1. Cu2 Hf1 Se5 Sr2 [C2/m]: rVV10 (remark: doubtful: it includes the strain energy of another functional's geometry) ΔE$_f$ -1.2 eV per atom
2. HfZrN2 [Pmma]: DFT-PBEsol ΔE$_f$ -1.9 eV per atom
3. GaAl2N3 [C222]: DFT (LDA) ΔE$_f$ -1.4 eV per atom
4. Ti3Mo5 [P4mm]: PET-MAD-S 1.6 (machine-learned potential) ΔE$_f$ -0.1 eV per atom
5. Ge1 In1 La1 [C2/m]: r²SCAN+D3(BJ) (remark: doubtful: it includes the strain energy of another functional's geometry) ΔE$_f$ -0.7 eV per atom
6. MgHgZnSe3 [Pmm2]: DFT (r2SCAN) ΔE$_f$ -0.8 eV per atom
7. Br5 Cs2 In1 [P4/mmm]: optB88-vdW ΔE$_f$ -1.7 eV per atom
8. MgAs4O8 [P-1]: DFT (r2SCAN) ΔE$_f$ -1.3 eV per atom
9. As1 Be1 Cs1 [P-6m2]: DFT (r2SCAN) ΔE$_f$ -0.5 eV per atom
10. Lu2 O2 S1 [P-3m1]: r²SCAN+D3(BJ) (remark: doubtful: it includes the strain energy of another functional's geometry) ΔE$_f$ -3.5 eV per atom
11. MgCdS2 [I41/amd]: DFT (LDA) (remark: doubtful: it includes the strain energy of another functional's geometry) ΔE$_f$ -1.1 eV per atom
12. Ge2 Li3 Na1 Se8 Zn2 [P1]: DFT-PBEsol ΔE$_f$ -0.7 eV per atom
13. Al2 As1 Bi3 In2 [R3m]: optB88-vdW ΔE$_f$ 0.0 eV per atom
14. Al2 Bi1 Sb1 Te4 [P2/m]: DFT-PBEsol ΔE$_f$ -0.1 eV per atom
15. Nb1 W7 [P4/mmm]: PET-OMAD-S (machine-learned potential) ΔE$_f$ 0.0 eV per atom
16. Ge1 Nb4 Sn3 Zr4 [Amm2]: rVV10 (remark: doubtful: it includes the strain energy of another functional's geometry) ΔE$_f$ -0.4 eV per atom
17. Cu2 Ge1 Se3 [Cc]: MACE-MPA-0 (machine-learned potential) ΔE$_f$ -0.3 eV per atom [lab value: formation enthalpy = -173.9 kJ/mol (powder, 298 K, EMF with a solid Cu+ electrolyte)]
18. Cu1 Ge2 Ir1 Sr1 [I-4m2]: DFT-PBEsol ΔE$_f$ -0.4 eV per atom
19. Cl1 Cs1 F2 [R-3m]: MS1 ΔE$_f$ -1.7 eV per atom
20. Ag2 Ba1 In1 Sn1 [I-4m2]: r²SCAN+SOC ΔE$_f$ -0.3 eV per atom
21. Cu2 Y1 Zn3 [P6/mmm]: SOGGA ΔE$_f$ -0.3 eV per atom
22. Cr3WSi8 [C222]: DFT (r2SCAN) ΔE$_f$ -0.2 eV per atom
23. Ag1 Al2 Cu1 Te4 [I-42m]: DFT (LDA) ΔE$_f$ -0.3 eV per atom
24. Mg2 S1 Te3 Zn2 [Cm]: vdW-DF3-opt2 ΔE$_f$ -0.7 eV per atom